First-principles data

Task: estimate the r2SCAN+U result for perovskite KCoF3 (Pm-3m) (remark: in its own antiferromagnetic order).
Answer: net magnetization 0.00 μB per atom

Task: estimate the r2SCAN0 result for BaIn2O4 (P2_1/c) (at the r2SCAN geometry).
Answer: theoretical electronic band gap 3.77 eV
In experiments on it, the band gap is 2.8 eV (monoclinic, powder, diffuse reflectance).

Q: What does BEEF-vdW give for hP12-WB2 (P63/mmc)?
A: The a-axis length is 3.016 Å and the unit cell dimension c is 14.070 Å.
When it is measured, a = 2.983, c = 13.879 Å (hexagonal).

Task: estimate the DFT-PBEsol result for spinel ZnGa2O4 (Fd-3m).
Answer: a-axis length 8.339 Å
When it is measured, a = 8.331 Å (spinel, single crystal).

Task: estimate the GLLB-SC result for orpiment (As2S3) (P2_1/c) (r2SCAN+rVV10 optimized structure).
Answer: theoretical electronic band gap 3.11 eV
In experiments on As2S3 (P21/c), the band gap is 2.6 eV (orpiment, approximate).

Task: estimate the MACE-MPA-0 (a learned potential that was trained on PBE), at its own relaxed structure and not DFT's result for B2 LaMg (Pm-3m).
Answer: enthalpy of formation -0.12 eV per atom
As measured, it has a formation enthalpy of -4.3 kcal/mol (298 K).

Q: What does BLYP give for Na2W2O7 (Cmce) (remark: of the electrons alone, at long wavelengths)?
A: The refractive index is 1.77 and the optical anisotropy Δn is 0.229.

Task: estimate the DD-r2SCANH with spin-orbit coupling result for CsCu2I3 (Cmcm) (on the r2SCAN+rVV10 structure).
Answer: theoretical electronic band gap 4.04 eV

Task: estimate the CAM-B3LYP result for BiCdO2Cl (P2_1/m) (r2SCAN+rVV10 optimized structure).
Answer: theoretical minimum direct band gap 7.20 eV

Task: estimate the vdW-DF2 result for Ba (Im-3m).
Answer: mean atomic volume 64.2 Å3/atom
When it is measured, the volume is 63.44 Å³/atom (300 K, diffraction).

Q: What does DFT-PBE give for calcite-type CdCO3?
A: The a-axis length is 4.998 Å and the unit cell dimension c is 16.635 Å.
In the lab, CdCO3 (R-3c) shows a = 4.912, c = 16.199 Å (otavite).

Q: What does HSEsol give for inverse Heusler Fe2CoGa?
A: The net magnetization is 1.78 μB per atom.
As measured, Fe2CoGa (L2_1, Fm-3m) has a saturation moment per atom of 1.27 μB.

Q: What does DFT-PBE give for Ce7Ni3 (P6_3mc)?
A: The net magnetization is 0.00 μB per atom.

Task: estimate the r2SCAN-L result for TlAgSe2 (P-31m).
Answer: enthalpy of formation 0.03 eV per atom

Q: What does optB88-vdW give for CeN (Fm-3m)?
A: The mean atomic volume is 16.2 Å3/atom.
When it is measured, the volume is 15.73 Å³/atom (diffraction).

Q: What does PBE0 give for HoPO4 (I4_1/amd)?
A: The highest Γ-point phonon frequency including LO-TO splitting is 1206 cm^-1.